TiIr₂Al [Fm3̄m, no. 225] by PBEsol => cell volume per atom 14.1 A^3/atom
Mg₃Ag₂P₂S [P4/mmm, no. 123], at 16 GPa by PET-OMAD-S (machine-learned potential) => cell volume per atom 15.2 A^3/atom
Cs₄Sr₂Cl₄IBr₃ [Amm2, no. 38] by r2SCAN => cell volume per atom 42.4 A^3/atom
Nb₅W₄Co [P4/mmm, no. 123], (100)-plane biaxial strain: -1.5% by SevenNet-0 (machine-learned potential) (remark: not the ground state) => cell volume per atom 16.5 A^3/atom
ScGaCl₆ [C2, no. 5] by HSE06+D3 => cell volume per atom 25.6 A^3/atom
BaAl₂ZrO₆ [P4/mmm, no. 123], at 10 GPa by PET-OMAD-S (machine-learned potential) => cell volume per atom 9.9 A^3/atom
Fr3KBr4 [Cmmm], -3% uniaxial strain along [010] by PET-MAD-S 1.6 (machine-learned potential) (remark: doubtful: it relaxed to a cell whose proportions differ from the given one's by over 8%) => cell volume per atom 46.8 A^3/atom
Zr₃Se₂Te₄ [P3̄m1, no. 164], (0001)-plane biaxial strain: -0.75% by r2SCAN+D3(BJ) => cell volume per atom 28.6 A^3/atom
Mg₄RhNi₂Ag [R3̄m, no. 166] by PBEsol => cell volume per atom 14.9 A^3/atom
C₄H₈N₂O₂Se [P1̄, no. 2] by HSE06+D3 => cell volume per atom 9.9 A^3/atom
LuCo [Pm3̄m, no. 221] by MS-PBEl => cell volume per atom 17.3 A^3/atom
MgBePbGeAs₄ [C2, no. 5] by PBEsol => cell volume per atom 23.9 A^3/atom
ScSiSe3 [R-3], +4.5% biaxial strain in the (0001) plane by rev-vdW-DF2 => cell volume per atom 25.7 A^3/atom
TaCoNiGa [F4̄3m, no. 216] by PET-OMat-S (machine-learned potential) => cell volume per atom 13.2 A^3/atom
4H-SiC, initial structure: P63mc, variant 2 by GFN1-xTB (tight binding) => cell volume per atom 11.3 A^3/atom; vs expt.: SiC (24-layer polytype, R3m): volume 10.37 Å³/atom (diffraction)
Bi6S2Te7 [C2/m], -1.5% biaxial strain in the (100) plane by r2SCAN+D3(BJ) => cell volume per atom 32.7 A^3/atom